DFT results

optPBE-vdW gives the (11-20) surface of Co3PtPd (R3m) (7.9 Å film) a density of states within about 0.2 eV of the Fermi level of 1.107 states/eV per atom, a spin polarisation near the Fermi level of -69.04 % and a largest spin moment on one atom of 2.002 μB. AM05 predicts that mercury substituting for zinc in MgCdZn₂Te₄ (Amm2, no. 38) (1 out of 8) (remark: doubtful: it includes the strain energy of another functional's geometry) has a substitution energy of 0.5 eV. HISS+SOC gives HfCuGe₂ (P4/nmm, no. 129) a calculated band gap of 0.0 eV. Experiment gives HfCuGe2 (P4/nmm) a band gap of 0 eV (a metal, no gap). PBEsol predicts that In₃GaNAs₃ (Cm, no. 8) (remark: without LO-TO splitting) has a highest zone-center phonon frequency of 507 cm⁻¹. TASK predicts that a sheet of In2SeS (Pmn21) (2 layers) has an ionization potential of 6.2 eV. r2SCAN predicts that Cd2Zn2S3Se (R3m) has a lattice constant a of 4.022 Å and a lattice constant c of 39.77 Å. vdW-DF-cx gives the (1 0 0) face of CaHf₂Ir₂ (I4/mmm, no. 139) (d_slab = 4.4 Å) a work function of 2.7 eV. MGGAC gives WInO₄ (Pmmm, no. 47) a density of states within about 0.4 eV of the Fermi level of 0.292 states/eV per atom. MS0 gives bismuth substituting for titanium (site 2 of 2) in Ti₃NTe (Cmcm, no. 63) (1 out of 18) a density of states within about 0.4 eV of the Fermi level of 0.596 states/eV per atom. r2SCAN predicts that a neutral native astatine interstitial in Tl₃OAt (P6₃/mmc, no. 194) (supercell of 30 atoms) has a net spin moment of the cell of 1 μB and a largest spin moment on one atom of 0.306 μB. MS1 gives the (0 1 0) face of ScAsTe (Pnma, no. 62) (d_slab = 5.8 Å) a work function of 4.6 eV. HISS+SOC gives a (101) film of Ca5Ag4Zn (about 7 Å thick ({510} on the underlying cubic axes), with Au for the outermost Ag) a work function of 3.3 eV. r2SCAN+rVV10 gives the (1 0 0) face of Pb₄SnS₅ (I4/m, no. 87) (d_slab = 4.6 Å) an ionization potential of 4.5 eV. PBEsol predicts that the (1 0 0) face of La₄Sn₂O (I4/mmm, no. 139) (d_slab = 4.8 Å) has a density of states within about 0.2 eV of the Fermi level of 1.336 states/eV per atom. HSE06 predicts that the (0 1 0) face of VPd₅ (Cmmm, no. 65) (d_slab = 11.4 Å) (remark: doubtful) has a work function of 4.9 eV. SOGGA gives platinum substituting for aluminum in B2 PdAl (12.5% Pt substitution) a density of states within about 0.4 eV of the Fermi level of 0.372 states/eV per atom. BEEF-vdW predicts that bismuth substituting for antimony (site 4 of 4) in Ga₅AlAs₂Sb₄ (Pmm2, no. 25) (1 out of 8) has a calculated gap between filled and empty levels of 0.022 eV. PBEsol predicts that a neutral mercury-on-lithium antisite defect in Li₂HgBr₄ (I4̄2m, no. 121) (supercell of 35 atoms) (remark: doubtful: the moment doesn't fit the electron count, so bands are partly filled on this k-mesh) has a net spin moment of the cell of 0.750 μB and a largest spin moment on one atom of 0.228 μB. PBEsol gives N substituting for O (4-fold site) in Ca2ScMoO6 (C2/m) (16.7% N) a lattice constant a of 9.620 Å, a lattice constant b of 5.639 Å, a lattice constant c of 5.605 Å, a mean distance from the doped site to its 2 nearest neighbours of 2.047 Å and a change in volume per atom of 2.744 %. TASK gives a nanosheet of U₂O₄BrCl a net magnetic moment of 0.2 μB per atom. PBEsol predicts that CoNi₄Cu₅ (C2/m, no. 12) has a lattice constant a of 12.69 Å, a lattice constant b of 3.500 Å, a lattice constant c of 4.986 Å, a density of 9.380 g/cm³, a mean distance to the nearest neighbour of 2.450 Å and a β of the conventional cell of 102.1 °. HSE06 predicts that the (112̄0) face of CaAlAsO (P6₃mc, no. 186) (d_slab = 3.9 Å) has a calculated smallest direct gap of 3.129 eV. r2SCAN+rVV10 gives Hf2Zr6AsP7 (Fmm2) (close pair) a density of states within about 0.4 eV of the Fermi level of 0.427 states/eV per atom. rev-vdW-DF2 predicts that the (1 0 1) face of RhAl₈ (I4/mmm, no. 139) (d_slab = 10.7 Å) has a density of states within about 0.2 eV of the Fermi level of 0.407 states/eV per atom. r2SCAN+rVV10 gives indium substituting for germanium (site 3 of 3) in γ-PbGe₄O₉ (1 out of 8) a calculated widest gap near the Fermi level of 3.524 eV and a calculated gap between filled and empty levels of 0.000 eV. PBEsol gives zinc substituting for gallium (site 1 of 2) in SrGa₄O₇ (C2/c, no. 15) (1 out of 8) a substitution energy of 3.2 eV. r2SCAN predicts that copper substituting for palladium in Mg₄Pd₃ (R3̄, no. 148) (1 out of 12) (remark: doubtful) has a density of states within about 0.4 eV of the Fermi level of 0.357 states/eV per atom. r2SCAN+D3(BJ) predicts that Ba₂RuAlO₆ (R3̄m, no. 166) (remark: not the ground state) has a largest spin moment on one atom of 1.703 μB. PET-OMAD-S (machine-learned potential) predicts that Mg7CdSi4 (P-43m) has a formation energy of -0.1 eV per atom. rev-vdW-DF2 gives the (0 1 0) face of Ti₃Sn (Cmcm, no. 63) (d_slab = 5.2 Å) a work function of 4.3 eV. PBEsol gives the (101̄1) face of SrBi₂O₆ (P6₃/mcm, no. 193) (d_slab = 8.8 Å) a calculated smallest direct gap of 1.024 eV. r2SCAN predicts that the (100) surface of Sc3AsTe (P21/m) (6.4 Å film) has a density of states within about 0.2 eV of the Fermi level of 1.073 states/eV per atom.